Cd3SeTe2 [I-4m2]
functional: PBEsol+D3
GH: 13.88 GPa
VRH Young's modulus: 38.10 GPa
elastic constant C11: 73.95 GPa
elastic constant C12: 33.05 GPa
elastic constant C13: 44.25 GPa

SbGa2AlN4 [P3m1]
functional: DFT-PBEsol
N(EF): 0.332 states/eV per atom

Mg3CdZn2S6 [Pm]
functional: DFT-r2SCAN
mean bond length between the S site and its 4 nearest neighbours: 2.428 Å

KCoO2 [Cmme], +3% biaxial strain in the (001) plane
functional: DFT (LDA)
electron effective mass m*: 3.13 mₑ

MgSc2C2 [P-6m2], +1% (0001) biaxial strain, out-of-plane dimension fixed
functional: DFT-PBE
remark: without LO-TO splitting
highest optical phonon frequency at Γ: 574 cm⁻¹

ordered In0.25Ga0.5Al0.25As [Pm], uniaxial [010] strain of +2.4%, laterally clamped
functional: PET-MAD-S 1.6 (machine-learned potential)
E_strain: 4.930 meV/atom
uniaxial normal stress (compression negative): 2.669 GPa

HfZrCrN3 [P3m1]
functional: DFT-PBE
net magnetic moment μ: 0.00 μB/atom

CdI2-type SnSe2
functional: r²SCAN+rVV10
average volume per atom: 26.4 Å^3/atom
observed: volume = 25.73 Å³/atom (diffraction)

NiCuIn [P3m1]
functional: LAK
near-Fermi-level density of states (DOS, window half-width ≈ 0.2 eV): 0.442 states/eV per atom

cubic SrF2, +0.5% equibiaxial strain in (001)
functional: PBE+D3(BJ)
calculated minimum vertical band gap: 6.911 eV

La3AlO6 [Cm]
functional: DFT-PBEsol
ΔEf: -3.33 eV per atom

MgAg2SiS4 [I-4]
functional: PBE+D3(BJ)
remark: doubtful: it includes the strain energy of another functional's geometry
ΔEf: -0.72 eV per atom

ordered Si1.5Ge0.5C [Cm], -1.6% equibiaxial strain in (001)
functional: DFT-PBE
near-Fermi-level density of states (DOS, window half-width ≈ 0.4 eV): 0.141 states/eV per atom

Hf2CoPt3Si4 [C222]
functional: DFT-PBE
ΔEf: -0.74 eV per atom

Sr2TiMnO6 [P4/mmm], +2% uniaxial deformation along [100]
functional: LAK
remark: not the ground state; doubtful
near-Fermi-level density of states (DOS, window half-width ≈ 0.2 eV): 0.029 states/eV per atom
electron spin polarization in an energy window around EF: -32.70 %

MgHfSi2O7 [C2], -1.2% biaxial strain in the (010) plane
functional: r²SCAN+D3(BJ)-ATM
electron effective mass m*: 0.79 mₑ